First-principles data

Ti5NbC4 (C2/m); DFT (r2SCAN) (remark: the magnetic order is undecided); largest atomic moment: 0.09 μB; magnetisation: 0.06 T; size of the spin polarisation at Fermi level: 23 %; lead of parallel spins over the best other order: 1 meV per magnetic atom
Ta₄Nb₃V (P4/mmm); DFT (r2SCAN); largest atomic moment: 1.54 μB; magnetisation: 0.00 T; size of the spin polarisation at Fermi level: 0.00 %; lead of parallel spins over the best other order: -98 meV per magnetic atom
defect pyrochlore CsW₂O₆; DFT (r2SCAN); largest atomic moment: 0.23 μB; magnetisation: 0.08 T; size of the spin polarisation at Fermi level: 100 %; lead of parallel spins over the best other order: 11 meV per magnetic atom
Heusler Ru₂FeSn; r²SCAN+rVV10; largest atomic moment: 3.34 μB; magnetisation: 0.86 T; size of the spin polarisation at Fermi level: 11 %; lead of parallel spins over the best other order: 135 meV per magnetic atom [experimental value: ordered moment = 3.16 μB (for Fe, at 15 K, by neutron diffraction, on a powder), saturation moment per atom = 0.825 μB (Heusler, 77 K, in a field of 7 kOe)]
CrTi₂O₆ (P3̄1m); DFT (PBEsol); largest atomic moment: 1.70 μB; magnetisation: 0.27 T; size of the spin polarisation at Fermi level: 100 %; lead of parallel spins over the best other order: 61 meV per magnetic atom
Mn₃Fe₃Cu₂ (Pmmm); DFT (r2SCAN) (remark: the magnetic order is undecided); largest atomic moment: 3.69 μB; magnetisation: 1.31 T; size of the spin polarisation at Fermi level: 49 %; lead of parallel spins over the best other order: -9 meV per magnetic atom
Cs₂MnS₂ (Ibam); r²SCAN+rVV10; largest atomic moment: 4.08 μB; magnetisation: 0.00 T; lead of parallel spins over the best other order: -161 meV per magnetic atom
Ag₁₆Hg₇MnSn₈Se₈S₂₄ (Cm); r²SCAN+rVV10 (remark: the magnetic order is undecided); largest atomic moment: 4.19 μB; magnetisation: 0.04 T; lead of parallel spins over the best other order: -1 meV per magnetic atom
CuZr₃(P₂O₇)₄ (P1); PBE0 (remark: the magnetic order is undecided); largest atomic moment: 1.24 μB; magnetisation: 0.06 T; lead of parallel spins over the best other order: 0.0 meV per magnetic atom
Li₂BaAs (Pmmn); r²SCAN+rVV10; largest atomic moment: 0.09 μB; magnetisation: 0.00 T
YCrO3 (Pnma); r²SCAN+U; largest atomic moment: 2.38 μB; magnetisation: 0.00 T; lead of parallel spins over the best other order: -25 meV per magnetic atom [experimental value: ordered moment = 2.45 μB (orthorhombic perovskite, for Cr, 12 K, neutron powder diffraction)]
Ba16Zr7VO32 (P4/mmm); r²SCAN0 (remark: the magnetic order is undecided); largest atomic moment: 0.80 μB; magnetisation: 0.01 T
Tl₂Mn₃F₈ (C2/m); r²SCAN+U (remark: the magnetic order is undecided); largest atomic moment: 4.25 μB; magnetisation: 0.76 T; lead of parallel spins over the best other order: 0.0 meV per magnetic atom
Sr3Fe3TaSi2O14 (P321); PBE0 (remark: the magnetic order is undecided); largest atomic moment: 3.85 μB; magnetisation: 0.19 T; lead of parallel spins over the best other order: -18 meV per magnetic atom
Cu₈Cd₃Sn₄MoTe₈Se₈ (Cm); r²SCAN+rVV10 (remark: the magnetic order is undecided); largest atomic moment: 0.90 μB; magnetisation: 0.02 T; size of the spin polarisation at Fermi level: 20 %; lead of parallel spins over the best other order: -1 meV per magnetic atom
CoTeO₄ (P2₁/c); DFT (r2SCAN); largest atomic moment: 2.57 μB; magnetisation: 0.00 T; lead of parallel spins over the best other order: -24 meV per magnetic atom
RbCo₄Sb₁₂ (Im3̄); r²SCAN+rVV10; largest atomic moment: 0.35 μB; magnetisation: 0.03 T; size of the spin polarisation at Fermi level: 100 %; lead of parallel spins over the best other order: 14 meV per magnetic atom
FeNi₅Al₂ (Pbam); DFT (r2SCAN); largest atomic moment: 2.91 μB; magnetisation: 0.53 T; size of the spin polarisation at Fermi level: 56 %; lead of parallel spins over the best other order: 20 meV per magnetic atom
Ni5S8 (F-43m); DFT (r2SCAN) (remark: the magnetic order is undecided); largest atomic moment: 0.18 μB; magnetisation: 0.00 T; size of the spin polarisation at Fermi level: 8 %; lead of parallel spins over the best other order: 2 meV per magnetic atom
MnAu₃(BrO₃)₆ (P1̄); DFT (r2SCAN) (remark: the magnetic order is undecided); largest atomic moment: 3.32 μB; magnetisation: 0.10 T; lead of parallel spins over the best other order: 0.0 meV per magnetic atom
V₂Mn₃Ga (P3̄m1); DFT (r2SCAN); largest atomic moment: 3.11 μB; magnetisation: 0.63 T; size of the spin polarisation at Fermi level: 4 %
Fe₃Rh₂Ga₃ (R3m); DFT (r2SCAN) (remark: the magnetic order is undecided); largest atomic moment: 3.10 μB; magnetisation: 0.00 T; size of the spin polarisation at Fermi level: 0.00 %; lead of parallel spins over the best other order: -1 meV per magnetic atom
MnAu₄ (I4/m); DFT (r2SCAN); largest atomic moment: 4.29 μB; magnetisation: 0.60 T; size of the spin polarisation at Fermi level: 5 %; lead of parallel spins over the best other order: 21 meV per magnetic atom [experimental value: ordered moment = 4.15 μB (for Mn), saturation moment per atom = 0.83 μB (Ni4Mo type, 0 K, ordered state)]
Ca₃GaO (Pm3̄m); DFT (r2SCAN); largest atomic moment: 0.22 μB; magnetisation: 0.00 T; size of the spin polarisation at Fermi level: 0.00 %; lead of parallel spins over the best other order: -12 meV per magnetic atom
Ca₃CoRhO₆ (R3̄c); DFT (r2SCAN) (remark: the magnetic order is undecided); largest atomic moment: 2.72 μB; magnetisation: 0.36 T; lead of parallel spins over the best other order: -2 meV per magnetic atom [experimental value: ordered moment = 3.7 μB (for Co, along c, ordered trigonal prismatic Co site, neutron diffraction), saturation moment per atom = 0.3636 μB (in a saturating field, field-induced saturation magnetisation)]
La₃Zn₂ (I4/mmm); DFT (r2SCAN) (remark: the magnetic order is undecided); largest atomic moment: 0.18 μB; magnetisation: 0.04 T; size of the spin polarisation at Fermi level: 17 %; lead of parallel spins over the best other order: 3 meV per magnetic atom
xanthiosite (Ni3(AsO4)2) (P21/c); r²SCAN+U; largest atomic moment: 1.71 μB; magnetisation: 0.00 T; lead of parallel spins over the best other order: -8 meV per magnetic atom
inverse spinel magnesium ferrite (Imma); hybrid DFT (HSE06); largest atomic moment: 3.98 μB; magnetisation: 0.00 T; lead of parallel spins over the best other order: -204 meV per magnetic atom [experimental value: MgFe2O4 (spinel, Fd-3m): ordered moment = 2.48 μB (for Fe, Fe3+ on octahedral B site, 14 mol% Mg on A sites, neutron diffraction), saturation magnetisation = 0.138 T (298 K)]
KOs₂O₆ (P1̄); r²SCAN+rVV10; largest atomic moment: 0.41 μB; magnetisation: 0.00 T; size of the spin polarisation at Fermi level: 0.00 %; lead of parallel spins over the best other order: -7 meV per magnetic atom
Ca₈N₅ (F4̄3m); r²SCAN+rVV10 (remark: the magnetic order is undecided); largest atomic moment: 0.15 μB; magnetisation: 0.04 T; size of the spin polarisation at Fermi level: 56 %
Ba₁₅Cu₈ScO₂₄ (P1); r²SCAN+U (remark: the magnetic order is undecided); largest atomic moment: 0.55 μB; magnetisation: 0.01 T
olivine-type Mn₂SiS₄ (Pnma); DFT (r2SCAN); largest atomic moment: 4.34 μB; magnetisation: 0.00 T; lead of parallel spins over the best other order: -65 meV per magnetic atom